Simulation summary

crystal & symmetry & case & method & volume [Å³/atom] & expt. \\
\hline
rhombohedral Zn₂ScSbO₆ & R3 & +3.6% strain applied along the [0001] axis & DFT-r2SCAN & 11.3 & - \\
ceria (CeO₂) & Fm-3m & biaxial ε_∥ = +1.5%, (111) plane & LAK & 14.0 & unstrained CeO2 (Fm-3m): volume = 13.20 Å³/atom (diffraction) \\